Computed values

Formula & Space group & Method & Calculated widest gap near the Fermi level [eV] & Calculated gap between filled and empty levels [eV] & experimental value \\
\hline
Al$_2$GaN$_3$ & P3m1 & HSE06@PBE & 4.330 & 4.330 & Al2GaN3 (alloy, P63mc): band gap = 4.87 eV (film, optical transmittance and reflectance) \\